Computed values

At the r²SCAN+U level, Cs3MnF7 (cesium manganese fluoride) [P4/mbm, no. 127] shows a V/N of 19.7 Å3/atom. When Cs3MnF7 (P4/mbm) is measured, the volume is 19.84 Å³/atom (diffraction). At the DFT-r2SCAN level, the Nb-V-W compound Nb3VW4 [P4/mmm, no. 123] shows a V/N of 16.2 Å3/atom. At the DFT-r2SCAN level, SrMgAgAu2 [I-4m2] shows a V/N of 22.9 Å3/atom. According to DFT-r2SCAN, Y4IrInGe4 [C2/m] has a V/N of 21.5 Å3/atom. At the r²SCAN+rVV10 level, KZnInBr4 (potassium zinc indium bromide) [P2_1/m, no. 11] shows a V/N of 31.7 Å3/atom. At the DFT-r2SCAN level, SrAg7Zn5 [Imm2] shows a V/N of 17.5 Å3/atom. According to r²SCAN+U, NaPuCl4 (sodium plutonium chloride) [P4/mmm, no. 123] has a V/N of 25.5 Å3/atom. At the DFT-r2SCAN level, Y2IrAl7Ge4 [P-421m] shows a V/N of 19.0 Å3/atom. According to DFT-r2SCAN, BaAlRuO6 (barium aluminum ruthenium oxide) [P312, no. 149] has a V/N of 14.0 Å3/atom. According to DFT-r2SCAN, CsAuH4 (cesium gold hydride) [C2/c, no. 15] has a V/N of 20.3 Å3/atom. At the r²SCAN+rVV10 level, Rb2AgInCl6 (rubidium silver indium chloride) [R-3, no. 148] shows a V/N of 27.3 Å3/atom. According to DFT-r2SCAN, Ba2GeO2S2 [P2_1/m, no. 11] has a V/N of 22.6 Å3/atom. According to DFT-r2SCAN, Sr4GeSb [C2/c, no. 15] has a V/N of 38.2 Å3/atom. According to DFT-r2SCAN, Nb3O (niobium oxide) [R-3c, no. 167] has a V/N of 14.9 Å3/atom. According to r²SCAN+U, FeNbO4 (iron niobium oxide) [Pna2_1, no. 33] has a V/N of 11.0 Å3/atom. Experimentally, FeNbO4 (P2/c) has a volume of 10.82 Å³/atom (diffraction). According to DFT-r2SCAN, the La-Pt-Sn compound LaPtSn [P-62m, no. 189] has a V/N of 23.9 Å3/atom. Experiment gives LaPtSn (Pnma) a volume of 23.63 Å³/atom (diffraction). According to DFT-r2SCAN, the La-Au-Zn compound LaAuZn3 [Cmcm, no. 63] has a V/N of 19.9 Å3/atom. At the r²SCAN+rVV10 level, K2SnSeS [P2_1/m, no. 11] shows a V/N of 32.9 Å3/atom. At the DFT-r2SCAN level, the Zr-Pd-Al compound ZrPd6Al [P4/mmm, no. 123] shows a V/N of 15.2 Å3/atom. According to r²SCAN+rVV10, AuAsTe [Ima2, no. 46] has a V/N of 25.6 Å3/atom. At the DFT-r2SCAN level, Mn(BH4)2 [P-4n2, no. 118] shows a V/N of 8.3 Å3/atom. Experiment gives it a volume of 8.51 Å³/atom (295 K, diffraction). At the r²SCAN+rVV10 level, NaAgSnSe3 (sodium silver tin selenide) [P2_1/m, no. 11] shows a V/N of 24.9 Å3/atom. At the DFT-r2SCAN level, KNbO(P2O7) [P2_1/c, no. 14] shows a V/N of 15.0 Å3/atom. In the lab, KNbO(P2O7) (P21/c) shows a volume of 14.96 Å³/atom (diffraction). According to r²SCAN+rVV10, RbNa5Te3 (rubidium sodium telluride) [Cmcm, no. 63] has a V/N of 33.0 Å3/atom.